How well do first-principles methods describe Na2S (Fm-3m)?

Volume. Measurements give 23.39 Å³/atom (diffraction). Calculations give 21.96 Å³/atom with PBEsol+D3(BJ), 21.7 Å³/atom with DFT (LDA), 23.61 Å³/atom with PET-OMat-S (machine-learned potential), 22.34 Å³/atom with PBE+D3(BJ) and 22.8 Å³/atom with rSCAN.

Lattice constant a. Measurements give 6.53 Å (fluorite, X-ray diffraction), 6.539 Å (antifluorite), 6.526 Å (antifluorite) and 6.537 Å (anti-fluorite, 298 K). Calculations give 6.386 Å with DFT (LDA).

Density. Measurements give 1.86 g/cm³ (298 K), 1.856 g/cm³ (293 K) and 1.85 g/cm³ (288 to 298 K). Calculations give 1.986 g/cm³ with DFT (LDA).

Formation energy. In the lab it is -372 kJ/mol, or -1.29 eV/atom (formation enthalpy, cubic, 298 K). Calculations give -1.159 eV/atom with DFT (LDA) and -1.188 eV/atom with MACE-MPA-0+D3(BJ) (machine-learned potential).